Relaxed structures from a DFT study of Mn on Zr's site in ZrO2 (Pca21)

They can include metastable forms and reference structures, such as a clean host or a free molecule. Learned potentials proposed many of the starting structures, and made any amorphous part.

A periodic cell (MnO64Zr31, charge +3), relaxed in HSE06 with forces of up to 0.17 eV/Å left:
96
Lattice="10.5722 0 0 5.2861 -10.1442 0 5.2861 0 -10.1948" pbc="T T T"
Zr 16.01 -8.953 -10.166
Zr 13.403 -6.229 -10.152
Zr 10.725 -3.935 -10.189
Zr 8.121 -1.251 -10.173
Zr 13.257 -1.291 -10.192
Zr 18.575 -6.277 -10.085
Mn 11.154 -8.938 -9.986
O 20.2 -9.799 -9.222
O 14.734 -9.992 -8.893
O 12.023 -5.226 -8.893
O 17.294 -5.208 -8.893
O 9.38 -4.906 -8.892
O 14.655 -4.865 -8.893
O 6.821 -0.055 -8.941
O 12.104 -0.103 -8.898
O 11.357 -2.801 -8.489
O 11.317 -7.941 -8.417
O 16.591 -7.862 -8.419
O 13.96 -7.256 -8.366
O 6.06 -2.811 -8.437
O 8.686 -2.213 -8.411
O 13.974 -2.133 -8.398
O 8.655 -7.249 -8.35
Zr 13.142 -8.918 -7.574
Zr 18.28 -8.863 -7.593
Zr 10.412 -6.261 -7.622
Zr 15.687 -6.225 -7.601
Zr 7.786 -3.869 -7.616
Zr 13.064 -3.855 -7.636
Zr 5.174 -1.223 -7.627
Zr 10.45 -1.199 -7.618
O 9.155 -9.955 -6.529
O 6.492 -5.224 -6.35
O 11.778 -5.233 -6.37
O 9.143 -4.907 -6.355
O 6.512 -0.166 -6.386
O 14.435 -9.981 -6.322
O 14.403 -4.88 -6.336
O 11.77 -0.147 -6.329
O 7.182 -2.842 -5.865
O 12.438 -2.825 -5.88
O 4.55 -2.188 -5.877
O 9.826 -2.24 -5.883
O 7.17 -7.922 -5.821
O 12.479 -7.914 -5.844
O 9.837 -7.284 -5.837
O 15.114 -7.282 -5.826
Zr 10.711 -3.919 -5.158
Zr 10.737 -8.965 -5.116
Zr 15.991 -8.957 -5.056
Zr 8.097 -6.27 -5.072
Zr 13.372 -6.251 -5.058
Zr 5.445 -3.866 -5.09
Zr 8.089 -1.2 -5.075
Zr 13.356 -1.162 -5.137
O 9.322 -9.986 -3.877
O 14.599 -9.933 -3.765
O 6.726 -5.245 -3.811
O 12.033 -5.183 -3.803
O 9.401 -4.897 -3.812
O 14.684 -4.911 -3.794
O 6.689 -0.192 -3.824
O 11.967 -0.224 -3.755
O 3.267 -2.27 -3.37
O 6.02 -7.948 -3.291
O 11.28 -7.929 -3.319
O 8.621 -7.282 -3.26
O 6.004 -2.855 -3.318
O 11.32 -2.789 -3.291
O 8.71 -2.246 -3.319
O 13.951 -7.282 -3.243
Zr 5.166 -6.268 -2.611
Zr 7.775 -3.894 -2.563
Zr 5.075 -1.198 -2.57
Zr 7.739 -8.973 -2.522
Zr 12.986 -8.954 -2.547
Zr 10.399 -6.274 -2.528
Zr 13.132 -3.962 -2.474
Zr 10.316 -1.046 -2.426
O 9.047 -10.048 -1.283
O 11.753 -5.231 -1.256
O 9.113 -4.909 -1.263
O 6.357 -0.183 -1.262
O 14.206 -10.093 -1.244
O 6.464 -5.335 -1.244
O 3.847 -5.106 -1.23
O 1.056 -0.026 -1.175
O 12.534 -7.925 -0.75
O 9.839 -7.303 -0.755
O 1.896 -2.851 -0.779
O 7.162 -2.916 -0.801
O 4.501 -2.331 -0.841
O 9.802 -2.248 -0.771
O 7.243 -7.988 -0.607
O 4.749 -7.598 -0.647
Zr 10.719 -3.869 -0.009

A periodic cell (MnO64Zr31, charge +3, net moment 2 μB), relaxed in DD-RSH-CAM with forces of up to 0.23 eV/Å left:
96
Lattice="10.5722 0 0 5.2861 -10.1442 0 5.2861 0 -10.1948" pbc="T T T"
Zr 13.394 -6.24 -10.162
Zr 10.752 -3.906 -10.178
Zr 15.995 -3.855 -10.186
Zr 8.125 -1.273 -10.151
Zr 13.366 -1.208 -10.179
Zr 16.026 -8.939 -10.146
Zr 18.546 -6.271 -10.07
Mn 11.092 -9.052 -10.007
O 20.243 -9.972 -9.094
O 6.882 -0.01 -8.952
O 14.796 -10.014 -8.881
O 11.99 -5.278 -8.871
O 17.287 -5.193 -8.88
O 9.343 -4.853 -8.887
O 14.647 -4.907 -8.891
O 12.154 -0.09 -8.891
O 11.265 -7.904 -8.459
O 6.073 -2.768 -8.469
O 11.35 -2.841 -8.458
O 16.634 -7.832 -8.446
O 8.709 -7.262 -8.384
O 13.91 -7.308 -8.409
O 8.697 -2.201 -8.395
O 13.982 -2.195 -8.41
Zr 5.145 -1.165 -7.657
Zr 18.35 -8.881 -7.596
Zr 15.684 -6.236 -7.59
Zr 10.331 -6.116 -7.574
Zr 13.068 -3.856 -7.614
Zr 7.74 -3.827 -7.618
Zr 10.483 -1.219 -7.601
Zr 13.215 -8.966 -7.519
O 9.133 -9.962 -6.431
O 6.498 -0.122 -6.411
O 14.452 -10.024 -6.336
O 6.439 -5.198 -6.343
O 11.73 -5.196 -6.341
O 9.101 -4.895 -6.338
O 14.363 -4.918 -6.328
O 11.781 -0.132 -6.332
O 7.172 -7.887 -5.868
O 12.469 -7.901 -5.875
O 9.819 -7.293 -5.884
O 15.085 -7.337 -5.891
O 7.163 -2.821 -5.878
O 12.433 -2.807 -5.877
O 9.827 -2.252 -5.887
O 4.526 -2.207 -5.884
Zr 10.725 -8.953 -5.103
Zr 16.022 -8.949 -5.071
Zr 10.709 -3.895 -5.121
Zr 5.431 -3.836 -5.072
Zr 8.082 -1.21 -5.071
Zr 13.377 -1.172 -5.108
Zr 8.079 -6.279 -5.038
Zr 13.362 -6.268 -5.039
O 9.346 -9.992 -3.831
O 14.619 -9.934 -3.843
O 6.754 -5.226 -3.784
O 12.07 -5.168 -3.784
O 9.43 -4.916 -3.797
O 14.718 -4.923 -3.785
O 6.703 -0.171 -3.838
O 11.985 -0.2 -3.742
O 11.296 -7.885 -3.365
O 3.294 -2.287 -3.362
O 8.718 -2.265 -3.369
O 6.052 -7.92 -3.333
O 8.636 -7.306 -3.28
O 13.981 -7.296 -3.287
O 6.019 -2.828 -3.318
O 11.333 -2.792 -3.271
Zr 12.993 -8.948 -2.575
Zr 5.176 -6.268 -2.602
Zr 7.743 -8.97 -2.502
Zr 10.405 -6.272 -2.514
Zr 7.776 -3.859 -2.522
Zr 5.086 -1.187 -2.539
Zr 10.283 -1.034 -2.469
Zr 13.156 -3.963 -2.448
O 14.167 -10.135 -1.397
O 9.009 -10.07 -1.263
O 9.098 -4.921 -1.258
O 6.334 -0.132 -1.259
O 6.458 -5.295 -1.234
O 3.836 -5.152 -1.222
O 11.725 -5.218 -1.241
O 1.023 -0.053 -1.166
O 12.532 -7.896 -0.784
O 9.805 -7.33 -0.776
O 1.909 -2.867 -0.764
O 7.173 -2.857 -0.78
O 4.492 -2.35 -0.843
O 9.81 -2.264 -0.82
O 4.73 -7.706 -0.696
O 7.159 -7.979 -0.603
